DFT results

Ti5VSn2O2 [No. 38], under an applied pressure of 3 GPa / r2SCAN meta-GGA / electronic DOS in a window of about ±0.2 eV centered on the Fermi energy: 0.637 states/eV per atom
Sc2W2BC2 [No. 1], biaxially strained by +0.8% in the (001) plane / r2SCAN meta-GGA / electronic DOS in a window of about ±0.4 eV centered on the Fermi energy: 0.405 states/eV per atom / strain-induced change in total energy: 2.126 meV/atom / average in-plane stress (tensile positive): 3.144 GPa
Ba2InSnAs [No. 11] / MACE-MPA-0 (machine-learned potential) / GH: 16.22 GPa / E_VRH: 40.45 GPa / Poisson's ratio (Hill): 0.247 / isotropic aggregate VP: 2.979 km/s / polycrystalline shear wave velocity: 1.727 km/s / elastic-constant Debye temperature TD: 173.4 K
MnRe2O8 [No. 164], under biaxial strain of +1.5% in the (0001) plane, other dimensions fixed / DFT (PBEsol) (remark: not the ground state) / total magnetic moment per atom: 0.45 Bohr magnetons per atom
rock-salt InTe, uniaxially strained by +2.4% along [111] / DFT-LDA / average volume per atom: 28.6 Å^3/atom [expt.: unstrained InTe (Fm-3m): volume = 29.22 Å³/atom (diffraction)]
Hf2Mn3Ga [No. 166], under an applied pressure of 10 GPa / DFT (PBEsol) / average volume per atom: 13.5 Å^3/atom
Si6H14O5 [No. 5], under an applied pressure of 3 GPa / r2SCAN meta-GGA / calculated bandgap: 3.76 eV
CsSbF4 [No. 5] / DFT (PBEsol) / GH: 5.03 GPa / E_VRH: 13.64 GPa / Poisson's ratio (Hill): 0.355 / isotropic aggregate VP: 2.303 km/s / polycrystalline shear wave velocity: 1.091 km/s
Ba2Cu2Cd2Te5 [No. 1], under an applied pressure of 1.5 GPa / HSE06 hybrid DFT / calculated bandgap: 1.55 eV
BaSrNiVO6 [No. 216] / DFT (PBEsol) / average volume per atom: 11.4 Å^3/atom
TiNi2Zn [No. 123] / HSE06 hybrid DFT / average volume per atom: 12.6 Å^3/atom
SiO2 [I41/amd], started as I41/amd / non-SCC DFTB (tight binding) / average volume per atom: 19.0 Å^3/atom [expt.: SiO2 (P3121): volume = 12.62 Å³/atom (diffraction)]
EuCu2Al [No. 166] / HSE06 hybrid DFT / electronic DOS in a window of about ±0.2 eV centered on the Fermi energy: 0.369 states/eV per atom / electron spin polarization in an energy window around EF: -1.53 % / elastic modulus C13: 20.63 GPa / elastic modulus C33: 68.84 GPa / largest single-site spin moment (m_max): 6.976 μ_B / Poisson's ratio (Hill): 0.297
SrLaSn4 [No. 10] / WC (remark: doubtful) / electronic DOS in a window of about ±0.2 eV centered on the Fermi energy: 0.486 states/eV per atom
Pb3SSe2 [No. 12], Immm ordering / HSE06 hybrid DFT / D_calc: 7.903 g/cc / average distance from each atom to its closest neighbor: 3.025 angstrom
Al3B4P5As2 [No. 44] / PET-OMAD-S+D3(BJ) (machine-learned potential) / lowest Γ-point phonon frequency excluding acoustic modes (imaginary reported as negative): 68.89 cm⁻¹